Within r²SCAN, intermetallic LiFe2Pt [#216] is found to have a largest local moment of 3.07 μ_B, a magnetization of 1.40 T, an abs((N_↑ − N_↓)/(N_↑ + N_↓)) at E_F of 69 % and an E(lowest non-FM order) − E(FM) of 95 meV per magnetic atom.

In the lab, FeAlO3 (orthorhombic, Pna21) shows a saturation moment per atom of 0.08 μB (powder, approximate, spontaneous magnetization per Fe). Within r²SCAN+U, FeAlO3 [C2/m] is found to have a largest local moment of 3.85 μ_B, a magnetization of 0.00 T and an E(lowest non-FM order) − E(FM) of -212.3 meV per magnetic atom.

intermetallic MnNi3Al4 [#166] was studied in r²SCAN, where its largest local moment equals 3.52 μ_B, its magnetization equals 0.00 T, its abs((N_↑ − N_↓)/(N_↑ + N_↓)) at E_F equals 0.00 % and its E(lowest non-FM order) − E(FM) equals -17 meV per magnetic atom.

Within r²SCAN, K4LiSn2N3 [P1] (remark: the magnetic order is undecided) is found to have a largest local moment of 0.27 μ_B, a magnetization of 0.04 T, an abs((N_↑ − N_↓)/(N_↑ + N_↓)) at E_F of 52 % and an E(lowest non-FM order) − E(FM) of -36 meV per magnetic atom.

In the lab, CrTe (NiAs type, P63/mmc) shows an ordered moment of 2.45 μB (for Cr) and a saturation magnetisation of 0.31 T (293 K). CrTe [P63/mmc] was studied in r²SCAN, where its largest local moment equals 3.85 μ_B, its magnetization equals 0.99 T, its abs((N_↑ − N_↓)/(N_↑ + N_↓)) at E_F equals 100 % and its E(lowest non-FM order) − E(FM) equals 53 meV per magnetic atom.

cobalt indium phosphide (Co3In2P4) [#115] was studied in r²SCAN+rVV10 (remark: the magnetic order is undecided), where its largest local moment equals 0.90 μ_B, its magnetization equals 0.10 T, its abs((N_↑ − N_↓)/(N_↑ + N_↓)) at E_F equals 26 % and its E(lowest non-FM order) − E(FM) equals 1 meV per magnetic atom.

Within r²SCAN, intermetallic Ta2MoFe6 [#194] is found to have a largest local moment of 2.59 μ_B, a magnetization of 1.37 T, an abs((N_↑ − N_↓)/(N_↑ + N_↓)) at E_F of 21 % and an E(lowest non-FM order) − E(FM) of 19 meV per magnetic atom.

Experiment gives Ca2NiWO6 (P21/c) an ordered moment of 1.94 μB (for Ni, 10 K, neutron powder diffraction). double perovskite Ca2NiWO6 was studied in r²SCAN+U, where its largest local moment equals 1.71 μ_B, its magnetization equals 0.00 T and its E(lowest non-FM order) − E(FM) equals -10 meV per magnetic atom.